First-principles data

crystal & symmetry & system & experiment & functional & net magnetization [μB per atom] \\
\hline
TaFe6Cd & P4/mmm & - & - & WC & 1.53 \\
SRO & Imma & (010) in-plane biaxial strain of +2%, no out-of-plane cell relaxation & unstrained SrRuO3 (orthorhombic distorted perovskite (GdFeO3 type), Pnma): saturation moment per atom 0.28 μB (high-field magnetization) & DFT-PBEsol & 0.38 \\